* aktashite (Hg₃Cu₆As₄S₁₂): HSE06 volume per atom 20.8 Å3/atom; vs measured: volume 20.31 Å³/atom (diffraction)
* BeK₄Sb₂ (#166): r²SCAN highest Γ-point phonon frequency without LO–TO splitting 719 cm-1, frequency of the most intense IR-active mode 719 cm-1, fraction of the total IR intensity in the strongest line 44 %, integrated molar absorption coefficient of the strongest IR line 453 km/mol per formula unit, total IR intensity per unit volume 3.58 km/mol per Å³
* ScYAs₂ (#123): r²SCAN volume per atom 22.8 Å3/atom
* NbSBr (#160): r2SCAN+D4 avg. intralayer electron eff. mass 1.14 mₑ
* Li2TlB2 (R-3m): r2SCAN+rVV10 crystal density 5.81 g/cm^3, energy relative to the most stable decomposition products 104 meV atom⁻¹, crystal binding energy relative to isolated atoms 3.79 eV per atom, density of states at the Fermi level 0.22 per eV per atom
* 2H-NbLiS₂ (#194), temperature: 300, bands: hse06, carriers: holes, doping: 19: strained cells' stresses (r2SCAN) longitudinal elastic modulus (AMSET input) 169 GPa
* BaTi2O5 (C2): HSE06 theoretical direct band gap 4.21 eV
* TaCu₂RbS₄ (#40): HSE06 theoretical band-gap energy 3.12 eV